DFT results

| crystal | space group | method | average volume per atom [Å³/atom] | experiment |
|---|---|---|---|---|
| Ti3GeC2 | P63/mmc | HSEsol | 12 | - |
| bcc tungsten | - | RPBE | 16 | volume 15.85 Å³/atom (diffraction) |
| trigonal barium magnesium niobate | P$\bar{3}$m1 | DFT-PBEsol | 13 | volume 13.65 Å³/atom (diffraction) |
| trigonal strontium digermanide | P$\bar{3}$m1 | r2SCAN0 | 25 | volume 25.11 Å³/atom (diffraction) |
| cubic Laves phase LuIr$_{2}$ | - | DFT-PBEsol | 17 | volume 17.30 Å³/atom (diffraction) |
| fluorite-type lanthanum dihydride | - | RPBE | 15 | volume 15.09 Å³/atom (diffraction) |
| cotunnite-type lead(II) bromide | - | optB88-vdW | 31 | volume 30.34 Å³/atom (diffraction) |
| langbeinite thallium cadmium sulfate | - | r2SCANh | 15 | volume 14.89 Å³/atom (295 K, diffraction) |
| Fe2MnSi | Fm-3m | revPBE | 11 | volume 10.92 Å³/atom (diffraction) |
| monoclinic samarium phosphate | P2$_{1}$/c | PBE+D3 | 12 | volume 11.85 Å³/atom (diffraction) |
| trigonal CaZn$_{2}$N$_{2}$ | P$\bar{3}$m1 | DFT (r2SCAN) | 12 | - |
| CsCl-type RuGa | - | BLYP | 15 | volume 13.64 Å³/atom (diffraction) |